Computed values

GaAl5PSb5 in Pm, monoclinic by HSE06@PBE -> theoretical bandgap energy 1.04 eV
SiGe3N4O2 in P1, triclinic by HSE06@PBE -> theoretical bandgap energy 4.81 eV
SiCO4(110) in C2221, orthorhombic, 4.4 Å film by HSE06@PBE -> theoretical bandgap energy 8.42 eV
periclase (magnesium monoxide), (110)-oriented surface, 10.5 Å film by PBE+D3(BJ) -> theoretical bandgap energy 2.06 eV; vs expt.: bulk MgO (Fm-3m): band gap = 7.8 eV
fcc aluminium(111), 6.9 Å film by WC -> theoretical bandgap energy 0.00 eV; vs expt.: bulk Al (Fm-3m): band gap = 0 eV (a metal, no gap)
ZnAg3(0001) in P63/mmc, hexagonal, 6.9 Å film by PBEsol -> theoretical bandgap energy 0.00 eV
CuSnO2 in P4mm, tetragonal by RPBE+D3 -> theoretical bandgap energy 0.00 eV
CdZnS2, (11-20) film, about 8 Å thick (on the ordered crystal's own axes), with O for the outermost S by HSE06@PBE -> theoretical bandgap energy 2.96 eV
chalcopyrite silver gallium disulfide(110), 6.1 Å film by PBE0@PBE -> theoretical bandgap energy 3.66 eV; vs expt.: bulk AgGaS2 (chalcopyrite, I-42d): band gap = 2.75 eV
AlBP2 in P3m1, trigonal by PBE -> theoretical bandgap energy 0.48 eV
CsCl-type RbBr in Pm-3m, (110) surface, 8.6 Å film by HSE06 -> theoretical bandgap energy 4.65 eV; vs expt.: bulk RbBr (rocksalt, Fm-3m): band gap = 7.4 eV
quartz (silicon(IV) oxide) in P3221, trigonal by HSE06 -> theoretical bandgap energy 7.52 eV; vs expt.: band gap = 8.9 eV (α-quartz)
LaCo2Ge2(100) in I4/mmm, tetragonal, 6.0 Å film by LDA -> theoretical bandgap energy 0.00 eV
GeSSe, 2D sheet by rSCAN -> theoretical bandgap energy 0.23 eV
GaAl(100) in Aem2, orthorhombic, 18.3 Å film by LDA -> theoretical bandgap energy 0.00 eV
InScZnO4 in R3m, (11-20) surface, 6.8 Å film by PBEsol -> theoretical bandgap energy 1.83 eV